Calculated properties

[r²SCAN] BaV3NS4 [Cm]: formation energy = -1.3 eV per atom
[r²SCAN] W2Ge [I4/mcm]: formation energy = 0.3 eV per atom
[r²SCAN] SrInAlO4 [I4mm]: formation energy = -2.6 eV per atom
[r²SCAN+U] CoRuBO5 [C2/c]: formation energy = -1.6 eV per atom
[r²SCAN] cubic Laves phase ScCo2: formation energy = -0.3 eV per atom [experiment: formation enthalpy -97.5 kJ/mol (give or take 0.022, by direct synthesis calorimetry)]
[r²SCAN+U] SrTiO2 [P4mm]: formation energy = -2.8 eV per atom
[r²SCAN+rVV10] CrSiO4(TeO3) [R3]: formation energy = -1.9 eV per atom
[r²SCAN+rVV10] ZnSi2O5 [P21]: formation energy = -2.7 eV per atom
[r²SCAN+rVV10] Ni3AgAs3 [Pm]: formation energy = -0.2 eV per atom
[r²SCAN] Be7Ni8Cr14Sn2O40 [Pm]: formation energy = -2.1 eV per atom
[r²SCAN+U] ZrTi2O5 [P2/c]: formation energy = -3.4 eV per atom
[r²SCAN+U] SrFe2O3(O2) [Amm2]: formation energy = -1.8 eV per atom